Computed values

According to r²SCAN, Ag2Au2In (C2/m) has a N(EF) with SOC of 0.27 per eV per atom.
At the r²SCAN level, Ba4HfN4 (P-1) shows a shear modulus of 20.6 GPa, an E of 55.3 GPa, a ν of 0.34, a density ρ of 6.47 g/cm3, a B of 55.3 GPa and an A^U of 1.3.
At the r2SCAN+rVV10 level, hexagonal BaP (P-62m) shows a me* of 0.41 m₀.
According to r2SCAN+U shifted to the HSE06 gap, monoclinic MnP4O12 (P21) has a refractive index at 589 nm for light polarized along b of 1.71, an index of refraction at 26° to the a-axis for a wavelength of 589 nm of 1.73 and a n (λ = 589 nm, E at 38° to c) of 1.87.
According to r2SCAN shifted to the HSE06 gap, monoclinic KAlP (C2/m) has a computed offset of the absorption onset above the band gap of 1.06 eV, an optical absorption edge at 10 μm⁻¹ (direct transitions only) of 2.67 eV, an α_direct at λ = 589 nm of 0.41 per μm and an ideal solar cell efficiency for a 0.5 μm thick absorber with direct absorption only of 8.6 %.
According to r2SCAN shifted to the HSE06 gap, ZnSnP2O7 (P-1) has an optical absorption edge at 1 μm⁻¹ (direct transitions only) of 4.35 eV, a computed offset of the absorption onset above the band gap of 0.08 eV, an optical absorption edge at 10 μm⁻¹ (direct transitions only) of 4.49 eV, an α_direct at λ = 589 nm of 0.00 per μm and an ideal solar cell efficiency for a 0.5 μm thick absorber with direct absorption only of 0.0 %.
At the r²SCAN level, monoclinic BaSn(AsO4)2 (C2/m) shows a C11 of 77.9 GPa, a C12 of 41.5 GPa, a C13 of 24.7 GPa, a C22 of 184 GPa, a C23 of 52.8 GPa and a C33 of 110 GPa.
According to r²SCAN, tetragonal Nb4GaSb2 (I4/mcm) has a density of states at the Fermi level of 0.33 per eV per atom.
According to r2SCAN+U, trigonal Rb3Pb2NiF9 (P-3m1) has a mean Bader effective charge QB of Rb of 0.91 e, a mean Bader effective charge QB of Pb of 1.58 e, a mean Bader effective charge QB of Ni of 1.49 e and a mean Bader effective charge QB of F of -0.82 e.
According to r²SCAN, VRuB (P-62m) has an ωp of 2.61 eV, a root-mean-square Fermi velocity of 2.50 ×10⁵ m/s, an interconnect figure of merit ρλ of 19.7 ×10⁻¹⁶ Ω m², a lowest free-carrier plasma energy of 2.04 eV, a maximum Drude plasma frequency of 3.47 eV and a figure of merit ρλ along the optimal transport axis of 12.7 ×10⁻¹⁶ Ω m².
According to r2SCAN+rVV10, monoclinic Na5AtBr4 (C2/m) has a computed band-gap energy of 3.50 eV.
At the HSE06 level, orthorhombic BaSnO3 (Pnma) shows a computed direct band gap of 4.12 eV, a computed band-gap energy (incl. SOC) of 4.00 eV and a computed direct gap Eg,dir with spin-orbit coupling included of 4.12 eV. When BaSnO3 (cubic perovskite, Pm-3m) is measured, the smallest direct gap is 3.57 eV (single crystal, 300 K, STEM-EELS). When BaSnO3 (cubic) is measured, the band gap is 2.95 eV (single crystal, indirect, undoped, optical absorption).